crystal	symmetry	case	observed	theory	remark	result
Li8VO5F	P63, #173	-	-	PBE+U	-	lattice constant a 5.629 Å; lattice constant c 10.86 Å
Ru2GeSi	P21, #4	+1.5% axial strain along [010] at fixed cross-section	-	PET-OMat-S (machine-learned potential)	-	energy relative to the unstrained cell 2.251 meV/atom; uniaxial stress, positive in tension 3.408 GPa
YSc2N3	C2/m, #12	-	-	PBE0	-	computed band gap 1.6 eV
In3GaSbP3	R3m, #160	-1.5% biaxial strain parallel to (0001)	-	LDA	-	volume 25 Å³ per atom
KSn4P3O12	R3c, #161	-2.4% biaxial strain parallel to (0001)	-	PBE	-	hole mass (harmonic mean over directions) 2.204 m_e; energy relative to the unstrained cell 2.699 meV/atom; mean in-plane stress, positive in tension -0.692 GPa
Li8WO6	R-3, #148	-	-	LDA	-	volume 8 Å³ per atom
beta-PtTi	-	-	volume = 16.26 Å³/atom (diffraction)	PET-OMat-S (machine-learned potential)	-	volume 16 Å³ per atom
Na2H	P-3m1	-	-	PBE	-	density of states within about 0.2 eV of the Fermi level 0.171 states/eV per atom; mean Fermi velocity 7.716 10⁵ m/s
SnGe6SeTe6	Cm, #8	+4.5% axial strain along [100] at fixed cross-section	-	HSE06@PBE	-	computed band gap 0.6 eV
hcp lanthanum	-	+2.4% axial strain along [11-20] at fixed cross-section	-	LDA	-	density of states within about 0.2 eV of the Fermi level 1.725 states/eV per atom; mean Fermi velocity 3.857 10⁵ m/s; energy relative to the unstrained cell 3.273 meV/atom; uniaxial stress, positive in tension 1.071 GPa
BiBr3 (bismuth bromide)	P6322, #182	-4.5% biaxial strain parallel to (0001)	-	PET-OMat-S+D3(BJ) (machine-learned potential)	-	energy relative to the unstrained cell 16.63 meV/atom; mean in-plane stress, positive in tension -1.916 GPa
Ca4Mn5Ge6	Cmc21, #36	-	-	PBE	-	computed gap between filled and empty bands at the mesh's k-points, which can be wider than the band gap (0 if under 0.1 eV) 0.00 eV
rhombohedral germanium selenide	R3m, #160	-	GeSe (Pnma): bulk modulus = 37.9 GPa	MACE-MPA-0 (machine-learned potential)	-	bulk modulus 30 GPa
Ge (germanium)	P63/mmc, #194	-	-	PBE	-	density of states within about 0.2 eV of the Fermi level 0.462 states/eV per atom
ZrPCl	P3m1, #156	+1.2% biaxial strain parallel to (0001)	-	LDA	-	computed smallest direct gap 1.857 eV
TiWN2	P-6m2	-	-	SevenNet-0 (machine-learned potential)	-	formation energy -1.0 eV per atom
BiVC2	P63mc, #186	(0001) biaxial strain, ε_∥ = +2.4%, ε_⊥ = 0	-	PBE+D3(BJ)	without LO-TO splitting	highest zone-center phonon 701 cm⁻¹
CrNbO4	I-4m2	+3% biaxial strain in the (001) plane	-	LDA	-	density of states within about 0.2 eV of the Fermi level 0.096 states/eV per atom; spin polarisation near the Fermi level 66.10 %; largest spin moment on one atom 2.719 μB
CsAuCuCl3	Ama2, #40	+0.8% [100] uniaxial strain	-	PBE	-	lattice constant a 5.981 Å; lattice constant b 14.00 Å; lattice constant c 9.205 Å; density 4.306 g/cm³; mean distance to the nearest neighbour 2.549 Å; shortest distance from Cu to its first shell of neighbours 2.263 Å
CdZnSn2O6	R3	-1% uniaxial strain along [11-20]	-	PBEsol	-	energy relative to the unstrained cell 0.748 meV/atom; uniaxial stress, positive in tension -1.737 GPa
GaTe (gallium telluride)	-	free-standing 2D crystal, in the unit cell of GaSe	-	PBE+D3(BJ)	-	ionization energy 4.3 eV
Th2N2BrCl	P21/m, #11	+3% biaxial strain parallel to (001)	-	PBEsol	-	volume 20 Å³ per atom
Rh (rhodium)	-	-	volume = 13.75 Å³/atom (diffraction)	r2SCAN	-	volume 14 Å³ per atom
InGa3Al2N6	Cm	+2% uniaxial strain along [010]	-	PW91	-	computed band gap 1.9 eV